First-principles data

Within rev-vdW-DF2, LuCo$_3$ (R$\bar{3}$m) is found to have an average volume per atom of 13.7 Å³/atom.

Experimentally, Ru (P63/mmc) has a volume of 13.55 Å³/atom (diffraction). hcp elemental ruthenium was studied in r2SCAN, where its average volume per atom equals 13.5 Å³/atom.

Experiment gives CaZrO3 (Pnma) a volume of 12.87 Å³/atom (diffraction). Within revPBE, orthorhombic calcium zirconium trioxide is found to have an average volume per atom of 13.4 Å³/atom.

Measurements on CaMoO4 (I41/a) find a volume of 12.99 Å³/atom (298 K, diffraction). powellite (calcium molybdenum oxide) was studied in HSE06+D3, where its average volume per atom equals 12.6 Å³/atom.